TaWMo2 (Fm-3m), (110) facet, 9.0 Å thick; DFT-PBEsol; work function: 4.68 eV
BaSr2Zr2Nb2O12 (R3m); DFT (LDA) (remark: doubtful: it includes the strain energy of another functional's geometry); energy of mixing from Sr3Zr2Nb2O12 and Ba3Zr2Nb2O12 in the R-3m structure: -1.471 meV/atom
tungsten diphosphide (C2/m), (100) facet, 7.4 Å thick; PW91 (remark: doubtful: it includes the strain energy of another functional's geometry); surface energy: 1.57 J/m2
GaAlN2 (R3m), point defect Pb_Al, 1 of 7 replaced; PBE+D3(BJ); net spin moment of the cell: 0.926 μB; largest spin moment on one atom: 0.258 μB
SnPbSTe (Cm), (010) surface, 8.8 Å film; DFT-r2SCAN; electron affinity: 3.55 eV
Ni2TlS2 (I4/mmm), (101) facet, 7.1 Å thick; DFT-r2SCAN; density of states within about 0.2 eV of the Fermi level: 0.833 states/eV per atom
Bi4Sb2Te9 (Cm); r2SCAN+D4; calculated smallest direct gap: 0.345 eV
GeSiO4 (P2_1), (100) facet, 4.3 Å thick; DFT-r2SCAN; electron affinity: 3.74 eV
SnGeSeTe (Pm), sheet, 2 layers; r2SCAN+rVV10 (remark: doubtful); ionization energy: 5.05 eV
WSeS (P-3m1), sheet, 1 layer; LAK (remark: doubtful); ionization energy: 5.18 eV
CdGeSe2 (R3m); DFT-r2SCAN (remark: doubtful: the gap is so narrow that the bands may be inverted); hole mass (harmonic mean over directions): 0.631 m_e
diantimony tritelluride (R-3m), sheet, 3-layer; r2SCAN+D4; ionization energy: 4.57 eV
Na4BrF3 (Pm-3m); PET-MAD-S 1.6 (machine-learned potential) (remark: doubtful: the cell and its end members may not have kept one structure); energy of mixing from NaF and NaBr in the Fm-3m structure: 226.0 meV/atom
tin monocarbide (P6_3mc), point defect V_Sn[0] (site 2 of 2), 32-atom simulation cell; PBE+D3(BJ) (remark: doubtful: the cell isn't fully relaxed); net spin moment of the cell: 0.046 μB; largest spin moment on one atom: 0.009 μB
rock-salt yttrium monoantimonide (Fm-3m), (110) facet, 8.7 Å thick; optB88-vdW; surface energy: 1.21 J/m2
MgSn2O5 (Cmcm), (001) facet, 15.3 Å thick; HSE06@PBE; calculated smallest direct gap: 2.759 eV
Fe3Ni2 (C2/m), (100) facet, 11.6 Å thick; DFT-PBEsol; calculated band gap: 0.00 eV
rock-salt rubidium fluoride, (001) facet, 14.4 Å thick; HSE06@PBE; ionization energy: 7.44 eV
Co3NiSi8 (Pm-3m), point defect Ga_Si, 1 of 16 replaced; DFT-PBEsol; density of states within about 0.4 eV of the Fermi level: 0.326 states/eV per atom
MoIrCuAl6 (I4mm), (100) facet, 4.0 Å thick; DFT-PBE; work function: 4.14 eV
CrAs (Pnma); DFT-r2SCAN; net moment: 1.29 μB/atom; vs observed: CrAs (zincblende, F-43m): saturation moment per atom = 1.5 μB (film, 300 K, epitaxial on GaAs(001), field in plane, SQUID magnetometry)
Na2PtH4 (I4/mmm); DFT-PBE; volume: 13.3 Å³/atom; vs observed: volume = 13.49 Å³/atom (diffraction)
Sr2HfZrO6 (I4/m); DFT-PBEsol (remark: doubtful: it includes the strain energy of another functional's geometry); energy of mixing from SrZrO3 and SrHfO3 in the I4/mcm structure: -0.022 meV/atom
Fe3Co2Pt (P4/mmm), (110) facet, 5.9 Å thick; DFT-r2SCAN (remark: doubtful: it includes the strain energy of another functional's geometry); surface energy: 2.44 J/m2